Within SCAN, MoTaSe4 (space group P-6m2) is found to have a calculated bandgap energy of 0.00 eV.
Within r2SCAN, AuPd2La (space group R-3m) is found to have a product of resistivity and electron mean free path in the ab plane of 12.03 10⁻¹⁶ Ω m² and a ρ × λ parallel to the c axis of 28.50 10⁻¹⁶ Ω m².
Within PBEsol, ZnBeGe2As4 (space group I-4) (-1% [110] uniaxial strain) is found to have a calculated direct gap Eg,dir of 0.714 eV.
Within r2SCAN+rVV10, SnSe2 (space group R-3m) (under 1.5 GPa) is found to have a V/N of 25.5 Å3/atom. Measurements on SnSe2 (P-3m1) at ambient pressure find a volume of 25.74 Å³/atom (diffraction).
Within MS1, CoRuScP2 (space group I-4m2) is found to have an average DOS within approximately ±0.2 eV of the Fermi level of 0.364 states/eV per atom.
Within SevenNet-l3i5 (machine-learned potential), CuMnCr10 (space group C2/m) is found to have a bulk modulus B0 of 207 GPa.
ordered Cd0.25Hg0.75SnSe (space group P3m1) was studied in PBEsol, where its formation energy equals -0.23 eV/atom.
Within rev-vdW-DF2, Sn2S3Se (space group P3m1) is found to have a V/N of 22.8 Å3/atom.
Ag2ScF5 (space group Immm) was studied in r2SCAN+D3(BJ)-ATM, where its calculated direct gap Eg,dir equals 2.109 eV.
In2AlLaO6 (space group R-3) was studied in HSE06, where its lowest zone-center optical phonon frequency (negative if imaginary) equals 104.9 1/cm.
CaNa2KH5 (space group Immm) was studied in PBEsol (remark: without LO-TO splitting), where its highest optical phonon frequency at Γ equals 1453 1/cm.
Cu2NiCa (space group R3m) was studied in r2SCAN, where its room-temperature resistivity equals 6.4 μΩ cm.
Within r2SCAN+SOC, BaCuAlSi2 (space group I-4m2) (-0.8% uniaxial strain along [001]) is found to have an average DOS within approximately ±0.2 eV of the Fermi level of 0.198 states/eV per atom, an E_strained − E_unstrained of 0.334 meV atom⁻¹ and a σ_uniaxial (tensile > 0) of -0.824 GPa.
CuRhTe4 (space group P2/m) (under 4 GPa) was studied in PBEsol, where its V/N equals 22.2 Å3/atom.
rutile MoO2 (space group P42/mnm) was studied in r2SCAN (remark: doubtful: differences from other cells or methods may come from unequal k-meshes, smearings or other settings), where its largest on-site spin moment equals 1.364 μB.
Within r2SCAN, PdPt3S4 (space group C2/m) is found to have a lowest zone-center optical phonon frequency (negative if imaginary) of -129.1 1/cm.